crystal  symmetry  case  theory  remark  result  measured
Al$_3$NP$_2$  P3m1, no. 156  under biaxial strain of -1% in the (0001) plane  DFT-PBEsol  -  energy relative to the unstrained cell 2.126 meV/atom; mean in-plane stress, positive in tension -2.011 GPa  -
GeSi$_2$  P3m1, no. 156  +2.4% [0001] uniaxial strain, lateral dimensions fixed  DFT-PBEsol  -  calculated smallest direct gap 1.186 eV  -
Cu2Sb  Fm-3m  -  DFT-HSE06  -  density of states within about 0.2 eV of the Fermi level 0.299 states/eV per atom; mean Fermi velocity 11.41 10⁵ m/s  -
hexagonal MnCoGe  P63/mmc  -  PET-OMat-S (machine-learned potential)  -  lowest optical phonon at the zone centre (negative if imaginary) 109.0 cm⁻¹  -
MgY$_3$O  Pm-3m, no. 221  -  DFT-PBEsol  -  energy of formation -1.27 eV/atom  -
Ga$_6$P$_2$As$_3$Sb  P-4m2, no. 115  under biaxial strain of +3% in the (001) plane  DFT-PBEsol  -  energy relative to the unstrained cell 13.72 meV/atom; mean in-plane stress, positive in tension 3.113 GPa  -
VZrTaO$_6$  P4$_2$nm, no. 102  -  DFT-PBEsol  -  net moment 0.22 μB/atom  -
NbPS  Immm  -  PET-MAD-S 1.6 (machine-learned potential)  -  lowest optical phonon at the zone centre (negative if imaginary) 147.1 cm⁻¹  -
ZrWMoN2  Cc  -  MACE-MPA-0 (machine-learned potential)  -  volume 12.3 Å³/atom  -
tetragonal tungsten trioxide  P4/ncc, no. 130  under biaxial strain of -2% in the (001) plane  HISS  -  highest zone-centre vibration of the computed cell 1150 cm⁻¹; energy relative to the unstrained cell 5.037 meV/atom; mean in-plane stress, positive in tension -3.528 GPa  -
Ta$_3$Ni  Pm-3n, no. 223  constrained to the Ta$_3$Pd lattice  DFT-r2SCAN  without LO-TO splitting  top optical phonon 254 cm-1  -
LaYS$_2$  P4/mmm, no. 123  -  SOGGA11  -  calculated band gap 0.00 eV  -
ScCu2GaO4  P-3m1  at 12 GPa  DFT-PBEsol  -  volume 11.0 Å³/atom  -
In3AlSb2As2  R3m  +2.4% biaxial strain in the (0001) plane  TPSS  -  density of states within about 0.2 eV of the Fermi level 0.037 states/eV per atom  -
LaAgZn$_2$  F-43m, no. 216  -  MS-B86bl  -  density of states within about 0.2 eV of the Fermi level 0.436 states/eV per atom; mean Fermi velocity 5.063 10⁵ m/s  -
Ti2Fe3P2  R3m  on the lattice of Ti2Ru3P2  r²SCAN0+SOC  -  calculated smallest direct gap 2.559 eV  -
PbSnSeTe  Pmm2, no. 25  -  DFT-r2SCAN  -  lattice constant a 4.411 Å; lattice constant b 6.322 Å; lattice constant c 9.002 Å; density 7.044 g/cm³; mean distance to the nearest neighbour 3.015 Å; mean distance from Te to its 6 nearest neighbours 3.213 Å  -
indium vanadate  I4$_1$/a, no. 88  -  PET-MAD-S 1.6 (machine-learned potential)  -  volume 11.0 Å³/atom  InVO4 (Cmcm): volume 13.53 Å³/atom (diffraction)
ZrNb$_3$C$_4$  Pmmm, no. 47  -  OFR2  -  energy of formation -0.79 eV/atom  -
Ag$_2$CuIn  Pmmm, no. 47  -  PET-OMat-S (machine-learned potential)  doubtful  energy of formation 0.02 eV/atom  -
Mg2ScZrAu2Ag2  P-4m2  -  DFT-PBEsol  -  elastic constant C33 134.3 GPa; elastic constant C44 52.01 GPa; Poisson's ratio (Hill average) 0.353; longitudinal speed of sound in a polycrystal 4.089 km/s; transverse speed of sound in a polycrystal 1.950 km/s; elastic Debye temperature 247.9 K  -
SrSiO3  R-3  -  DFT-HSE06  without LO-TO splitting  top optical phonon 803 cm-1  -
Ge$_5$STe$_4$  C2/m, no. 12  -  DFT-r2SCAN  -  energy of formation 0.00 eV/atom  -
BiSbGeO$_5$  Cm, no. 8  -  EV93  -  mean electronic relative permittivity 4.769; long-wavelength refractive index (mean over directions) 2.184  -
SrAu$_5$  P6/mmm, no. 191  -  DFT-r2SCAN  -  phonon-limited resistivity at 300 K 14.6 μΩ cm  -
LaGeN$_2$F  Cmcm, no. 63  -0.8% uniaxial deformation along [100]  PET-OMat-S (machine-learned potential)  without LO-TO splitting  top optical phonon 924 cm-1  -
In$_4$Ga$_2$As$_3$Sb$_3$  P3m1, no. 156  -1% uniaxial deformation along [1-100]  DFT-PBEsol  -  lowest optical phonon at the zone centre (negative if imaginary) 23.42 cm⁻¹  -
Ni$_9$Ga$_2$Ge  P-3m1, no. 164  -  PET-OMat-S (machine-learned potential)  -  volume 11.4 Å³/atom  -
Al$_6$TeO$_{12}$  R-3, no. 148  -  DFT-r2SCAN  -  volume 9.1 Å³/atom  -
Na$_2$SnTeO$_6$  R3, no. 146  +2% [0001] uniaxial strain, lateral dimensions fixed  DFT-HSE06  -  calculated band gap 4.41 eV  -
Al4GeHfO10  Amm2  -  mTASK  -  calculated smallest direct gap 6.088 eV  -
delafossite YCuO2  R-3m  -  DD-RSH-CAM+SOC  -  calculated band gap 4.95 eV  YCuO2 (phase not stated): optical gap 3.5 eV